Compound; Case; Method; Néel temperature TN from a fit to HSE06 energies of magnetic orderings [K]; experiment
trirutile Cr2O6W; transition: Néel; HSE06 fit to orders, Monte Carlo; 43; Néel temperature = 44.9 K (from the specific heat, on a polycrystal)